Computed values

- NbMo2 (Fd-3m): optB88-vdW electronic density of states near the Fermi level (within about 0.4 eV) 1.110 states/eV per atom
- ZrSSe (P3m1): rVV10 calculated largest eigenvalue gap in the neighborhood of the Fermi level 0.245 eV, calculated occupied-unoccupied gap 0.245 eV; vs experiment: ZrSSe (alloy, P-3m1): band gap = 1.32 eV (optical absorption)
- TaMn2Ga (P4/mmm): r2SCAN electronic density of states near the Fermi level (within about 0.4 eV) 0.614 states/eV per atom, spin polarization near the Fermi level -11.64 %, largest single-site spin moment (m_max) 2.110 μB
- Mg3Tl4Al2 (C2/m, #12): BEEF-vdW electronic density of states near the Fermi level (within about 0.4 eV) 0.404 states/eV per atom
- In3Al4As4Sb3 (P1, #1), V_As (q = 0) (site 3 of 4), 42-atom cell, chemical potentials of the pure elements: r2SCAN+D4 (remark: doubtful: it includes the strain energy of another functional's geometry) E_f 3.07 eV
- Y3Pd2 (R-3): r2SCAN cell length a 8.775 Å, length of lattice vector c 16.55 Å
- Hf5Co4Zn (P4/mmm, #123), (110) surface, 8.9 Å thick: r2SCAN calculated E_g 0.00 eV
- RbTiSe2, (001) slab, slab thickness of about 8 Å, indexed in the ordered cell, Se atoms nearest the surface replaced with S: PBEsol+DMFT largest local d moment surviving at long times in the paramagnet 0.985 μB, max. d-shell μ_inst 1.648 μB
- Al2AsSb (Pm, #6), Cd_Al (site 5 of 6), 8.33% Cd-doped: rSCAN (remark: doubtful: the moment doesn't fit the electron count, so bands are partly filled on this k-mesh) total magnetic moment per cell 0.555 μB, largest single-site spin moment (m_max) 0.072 μB
- In2AlN3 (P-3m1): r2SCAN calculated min. direct gap 1.669 eV
- Sc4MoAl3 (I4/mmm), neutral Al vacancy (8-fold site), 32-atom cell: r2SCAN average outward displacement of the defect's nearest neighbors -0.080 Å, maximum change in position of a host atom 0.082 Å
- Cs3Au2I (C2/c, #15): PBEsol (remark: doubtful) hole conductivity effective mass (directional harmonic mean) 1.207 mₑ